[LDA] ZrTiSi2Se2 (P4mm), neutral Si-on-Se antisite (4-fold site), 24-atom cell, from the pure elements: defect formation energy = 1.78 eV
[PBEsol] Sc6Ga2N (Fm-3m), Cd substituting for Ga, 1 in 8: density of states within about 0.4 eV of the Fermi level = 0.807 states/eV per atom
[HSE06] Sr-åkermanite (Sr2MgSi2O7): calculated widest gap near the Fermi level = 6.333 eV, calculated gap between filled and empty levels = 6.333 eV; vs experimental value: optical gap = 7.0 eV (roughly, between 10 K and room temperature, from the excitation spectra of Eu²⁺)
[MACE-MPA-0 (machine-learned potential)] Cu2Ti3O8 (C2/m, #12), neutral titanium monovacancy (V(Ti)) (site 1 of 2), pure-element reservoirs, 26-atom supercell (remark: not the ground state): defect formation energy = 10.58 eV
[LDA] Cs2Al2P2S (C2/m, #12), neutral phosphorus antisite on the sulfur site (P(S)), 35-atom host supercell: net spin moment of the cell = 1 μB, largest spin moment on one atom = 0.252 μB
[r2SCAN+SOC] Zr2V3Pt (P6_3/mmc, #194), neutral platinum antisite on the zirconium site (Pt(Zr)), 36-atom host supercell: density of states within about 0.4 eV of the Fermi level = 0.949 states/eV per atom
[r2SCAN+SOC] PtPd5As (P4/mmm): density of states within about 0.4 eV of the Fermi level = 0.715 states/eV per atom
[PBEsol] CsRb3K2As2 (P3m1): density of states within about 0.4 eV of the Fermi level = 0.751 states/eV per atom
[r2SCAN] InGaAsSb (P3m1, #156), (11-20)-oriented surface, slab thickness = 8.6 Å: electron affinity = 3.81 eV
[PBEsol] ScIrO4 (P2_1/c, #14), palladium-for-iridium substitution (Pd(Ir)), 1 in every 8 substituted (remark: doubtful: the cell isn't fully relaxed): density of states within about 0.4 eV of the Fermi level = 0.560 states/eV per atom
[HSE12s] LaAu2Zn2 (I4/mmm, #139), magnesium-for-zinc substitution (Mg(Zn)), 1 in every 10 substituted: density of states within about 0.4 eV of the Fermi level = 0.476 states/eV per atom
[PBEsol] BaSr2Cu, (11-20) surface slab, ~9 Å thick, indexed on the ordered crystal's axes, outermost Ba replaced by Eu: calculated band gap = 0.00 eV
[PBEsol] V4AgGaC2 (P-6m2, #187) (remark: without LO-TO splitting): top optical phonon = 731 cm-1
[SOGGA] Hf4Zr2CN5 (C2/m, #12) (remark: doubtful: it includes the strain energy of another functional's geometry): energy of formation = -1.84 eV/atom
[HSE06] GeS2 (Fdd2, #43), (010)-oriented surface, slab thickness = 9.4 Å: electron affinity = 4.38 eV
[EAM (force field)] Co2Cu5 (C2/m): volume = 11.6 Å³/atom
[HISS] Co2AgCu (I4/mmm, #139), (100)-oriented surface, slab thickness = 7.1 Å: work function = 4.01 eV
[PBEsol] stannite Cu2HgSnS4, silicon-for-sulfur substitution (Si(S)), with 6.25% silicon: calculated gap between filled and empty levels = 0.000 eV
[HSE06] Cu2MoWO7 (P-1, #2): calculated band gap = 1.22 eV
[MS0] NbMoSn2S8 (Pmm2, #25), neutral sulfur monovacancy (V(S)) (next to 1 Nb and 2 Sn), 24-atom host supercell: density of states within about 0.4 eV of the Fermi level = 0.231 states/eV per atom
[BEEF-vdW] Ga2Al3As2Sb3 (R3m, #160), indium-for-aluminum substitution (In(Al)) (next to 3 As and 1 Sb), 1 in every 12 substituted: substitution energy = 0.20 eV
[PBEsol] W3MoCrN5 (P3m1, #156), zirconium-for-tungsten substitution (Zr(W)) (site 2 of 3), 1 in every 12 substituted: density of states within about 0.4 eV of the Fermi level = 0.598 states/eV per atom
[optB86b-vdW] La2O3 (R-3c, #167), (0001)-oriented surface, slab thickness = 10.3 Å: electron affinity = 1.60 eV; vs experimental value: La2O3 (P-3m1): electron affinity = 1.9 eV
[r2SCAN+SOC] UTcC2 (Pnma), (001) surface, 16.4 Å film: density of states within about 0.2 eV of the Fermi level = 1.300 states/eV per atom
[PBEsol] Mn2AlO6, (10-10) surface slab, ~8 Å thick, indexed on the ordered crystal's axes, outermost Mn replaced by Zn: mean distance to the nearest neighbour = 1.836 Å, height between the outermost atoms = 6.960 Å, distance from a replaced site to the nearest atom of the rest of the film = 1.879 Å
[r2SCAN+SOC] Nb3WMo2 (Cmmm, #65), (100)-oriented surface, slab thickness = 9.0 Å: calculated band gap = 0.00 eV
[HSE06] Al2B2P3Sb (R3m, #160), (11-20)-oriented surface, slab thickness = 7.3 Å: electron affinity = 4.24 eV
[r2SCAN] B2 VRu (Pm-3m), Sb substituting for V, 1 in 16 (remark: doubtful: the cells may be in different spin or electronic states, so their differences needn't come from the stated change): density of states within about 0.4 eV of the Fermi level = 0.985 states/eV per atom
[PBEsol] Sr2Pd2Bi3 (C2/m, #12), (100)-oriented surface, slab thickness = 5.3 Å: surface energy = 0.54 J/m2
[optB88-vdW] K2CdCl4 (C2/m, #12) (remark: doubtful: it includes the strain energy of another functional's geometry): energy of formation = -1.87 eV/atom
[r2SCAN] MgAlGaS2Se2 (P1, #1): energy of mixing from MgGa2S2Se2 and MgAl2S2Se2 in the P1 structure = 1.229 meV/atom
[r2SCAN+rVV10] RhTeBr (P2_1/m, #11), ultrathin sheet, layer number N = 1: electron affinity = 5.39 eV